First-principles data

## rhombohedral MgP$_2$Sn (R3m)
PET-MAD-S 1.6 (machine-learned potential) results
volume per atom: 25 Å³/atom

## SnGeSi4N8 (Pm)
GFN1-xTB (tight binding) results
volume per atom: 12 Å³/atom

## cubic ordered GeZr$_{0.5}$Ti$_{0.5}$O$_3$ (Fm$\bar{3}$m)
BLYP results
volume per atom: 13 Å³/atom

## trigonal AlLaO$_6$Sc$_2$ (P3m1)
PBE results
volume per atom: 12 Å³/atom

## tetragonal aluminum tantalate (AlTaO$_4$) (I4$_1$md)
PBE results
volume per atom: 11 Å³/atom
observed: AlTaO4 (C2/m): volume 11.73 Å³/atom (diffraction)

## SnGe (C2/m), +0.75% biaxial strain in the (001) plane
PBEsol results
volume per atom: 23 Å³/atom

## tistarite (titanium(III) oxide)
PBEsol results
volume per atom: 10 Å³/atom
observed: volume 10.53 Å³/atom (diffraction)

## orthorhombic ordered Ta$_{0.5}$Nb$_{0.5}$N (Ama2), under biaxial strain of +1.6% in the (100) plane
MACE-MPA-0 (machine-learned potential) results
volume per atom: 11 Å³/atom